First-principles data

## YNiSiN [P4/nmm, tetragonal], same cell size and shape as LaNiSiN
DFT-PBEsol results
bulk resistivity at room temperature: 38 uOhm cm

## BaAgSiGe₂ [I4mm, tetragonal]
DFT-PBEsol results
bulk resistivity at room temperature: 16 uOhm cm

## ordered Mg₀.₅Zn₁.₅Pd [P6/mmm, hexagonal]
DFT-PBEsol results
bulk resistivity at room temperature: 9 uOhm cm

## TaNb₆Au [Pm3̄, cubic]
DFT-r2SCAN results
remark: doubtful
bulk resistivity at room temperature: 137 uOhm cm

## ZrRuPtZn [Pmmm, orthorhombic]
DFT-r2SCAN results
bulk resistivity at room temperature: 10 uOhm cm

## ZnCu6Si [P-6m2]
DFT-r2SCAN results
bulk resistivity at room temperature: 7 uOhm cm

## BaRh₃B₂ [P6/mmm, hexagonal]
DFT-PBEsol results
bulk resistivity at room temperature: 18 uOhm cm

## CuAg [P6̄m2, hexagonal], same cell size and shape as PdAg
DFT-PBEsol results
bulk resistivity at room temperature: 5 uOhm cm

## ScTiCo4 [F-43m]
DFT-r2SCAN results
bulk resistivity at room temperature: 43 uOhm cm

## Heusler ScPd₂Sn [Fm3̄m, cubic], +3% uniaxial deformation along [001], cell otherwise fixed
DFT-PBEsol results
bulk resistivity at room temperature: 62 uOhm cm
measured: unstrained ScPd2Sn (Fm-3m): resistivity 86.38 μΩ cm (polycrystal, 300 K, ac van der Pauw four-probe)

## Ta₂Zr₂MoP₅ [P6̄m2, hexagonal]
DFT-r2SCAN results
bulk resistivity at room temperature: 83 uOhm cm

## Ca₂Cu₃ [Immm, orthorhombic]
DFT-r2SCAN results
bulk resistivity at room temperature: 13 uOhm cm

## Ti₂Se [P4/nmm, tetragonal]
DFT-r2SCAN results
bulk resistivity at room temperature: 48 uOhm cm

## La₃AgN₃ [P4/mmm, tetragonal]
DFT-PBEsol results
bulk resistivity at room temperature: 33 uOhm cm

## V6CO2 [P-31m], on the lattice of Ti6CO2
DFT-PBEsol results
remark: doubtful
bulk resistivity at room temperature: 84 uOhm cm

## La₂AuCu [Pm, monoclinic]
DFT-PBEsol results
bulk resistivity at room temperature: 66 uOhm cm

## MgTiAgIn [P4mm, tetragonal]
DFT-PBEsol results
bulk resistivity at room temperature: 24 uOhm cm

## Y₄AgZn [P4/mmm, tetragonal]
DFT-r2SCAN results
bulk resistivity at room temperature: 108 uOhm cm

## PdCu [P6̄m2, hexagonal]
DFT-PBEsol results
bulk resistivity at room temperature: 3 uOhm cm
measured: PdCu (Pm-3m): resistivity 5.48 μΩ cm (polycrystal, 295 K, resistometry)

## LaRhNiGa₂ [I4̄m2, tetragonal], same cell size and shape as SrRhNiGa₂
DFT-r2SCAN results
bulk resistivity at room temperature: 43 uOhm cm

## MgNbRuNi [F4̄3m, cubic]
DFT-PBEsol results
bulk resistivity at room temperature: 32 uOhm cm

## CuZnIn [F4̄3m, cubic], same cell size and shape as PtZnIn
DFT-r2SCAN results
bulk resistivity at room temperature: 7 uOhm cm

## W₂VSi₆ [C222, orthorhombic]
DFT-r2SCAN results
bulk resistivity at room temperature: 32 uOhm cm

## MoAlB₄ [Immm, orthorhombic]
DFT-PBEsol results
bulk resistivity at room temperature: 28 uOhm cm

## WZrGe₂ [P6̄m2, hexagonal]
DFT-PBEsol results
bulk resistivity at room temperature: 19 uOhm cm

## NbMoRuC [P6̄m2, hexagonal]
DFT-r2SCAN results
bulk resistivity at room temperature: 44 uOhm cm

## dizirconium silicide [P6₃/mmc, hexagonal]
DFT-r2SCAN results
remark: doubtful
bulk resistivity at room temperature: 41 uOhm cm
measured: Zr2Si (tetragonal, I4/mcm): resistivity 49.4 μΩ cm

## Ti3Zn2Si [P4/mmm]
DFT-r2SCAN results
bulk resistivity at room temperature: 27 uOhm cm

## PtPdAgGa [P4mm]
DFT-r2SCAN results
bulk resistivity at room temperature: 5 uOhm cm

## NbTiVSi₆ [Fmm2, orthorhombic]
DFT-PBEsol results
bulk resistivity at room temperature: 24 uOhm cm

## NbRu₂Pt [P4/mmm, tetragonal]
DFT-PBEsol results
bulk resistivity at room temperature: 12 uOhm cm

## YCuZnAl [R3m]
DFT-r2SCAN results
bulk resistivity at room temperature: 23 uOhm cm